DFT results

* monoclinic Ba₂Bi₂O₂Se₃ (C2/m, No. 12), (010) facet, slab thickness = 4.2 Å: PBEsol ionisation energy 5.0 eV
* SnSeS (Imma), (110) surface, 5.4 Å film: LDA ionisation energy 5.8 eV
* ordered In₀.₅Ga₀.₅Se, sheet: r2SCAN (remark: doubtful) ionisation energy 6.3 eV
* chalcopyrite ZnSnAs2 (I-42d), (110) surface, 6.2 Å film: rSCAN ionisation energy 5.1 eV
* orthorhombic FeAlF₅ (Immm, No. 71), (100) facet, slab thickness = 3.6 Å: PBE ionisation energy 5.4 eV
* orthorhombic K₂PdAs₂ (Cmcm, No. 63), (100) facet, slab thickness = 13.2 Å: HSE06 ionisation energy 3.2 eV
* rock-salt ScN (Fm-3m), (001) surface, 20.3 Å film: PBE0 ionisation energy 4.5 eV
* rhombohedral PbTiCl₆ (R3, No. 146), sheet, 2 monolayers: PBEsol (remark: doubtful: the cells may differ in a second way, such as a distortion that only some of them made, so their differences needn't come from the stated change) ionisation energy 7.7 eV
* CdSnCl₆, sheet: HSE06 ionisation energy 9.0 eV
* tetragonal Gd₂O₂Se (I4/mmm, No. 139), (101) facet, slab thickness = 3.6 Å: PBEsol ionisation energy 4.4 eV
* tetragonal GeO₂, (001) facet, slab thickness = 10.2 Å: PBE ionisation energy 7.0 eV
* ordered Ta₀.₅Nb₀.₅SeSI₂, sheet: PBE0@PBE ionisation energy 5.8 eV
* wurtzite LiCl, (10-10) facet, slab thickness = 6.8 Å: r2SCAN ionisation energy 7.9 eV
* InAl3N4 (P3m1), (11-20) surface, 8.0 Å film: PBE ionisation energy 5.3 eV
* SnGeO4 (P-421m), (001) surface, 12.2 Å film: PBEsol ionisation energy 5.9 eV
* trigonal CdZn₂S₂Se (P3m1, No. 156), (11-20) facet, slab thickness = 3.9 Å: HSE06@PBE ionisation energy 6.8 eV
* B3 AlSb, (110) facet, slab thickness = 4.4 Å: PBE ionisation energy 5.1 eV [measured: ionisation energy 5.22 eV ((110) face)]
* trigonal MgZn₂S₃ (P3m1, No. 156), (11-20) facet, slab thickness = 5.8 Å: HSE06 ionisation energy 6.7 eV
* epsilon-InSe (P-6m2), sheet, 2 layers: PBE+D3(BJ) ionisation energy 5.6 eV
* thortveitite-type In2Ge2O7 (C2/m), (110) surface, 16.0 Å film: HSE06 ionisation energy 8.6 eV
* tetragonal ScYN₂ (P4/mmm, No. 123), (110) facet, slab thickness = 11.7 Å: PBE ionisation energy 3.2 eV
* tetragonal LiBaGaP₂ (I-4m2, No. 119), (100) facet, slab thickness = 7.9 Å: r2SCAN ionisation energy 3.9 eV
* rock salt AlN, (001) facet, slab thickness = 10.1 Å: HSE06 ionisation energy 5.6 eV [measured: AlN (P63mc): ionisation energy 9.5 eV (air-exposed epitaxial film, unchanged after sputter and anneal, synchrotron ARUPS)]
* ferroelectric LiNbO3 (R3c), (11-20) surface, 5.1 Å film: HSE06@PBE ionisation energy 7.5 eV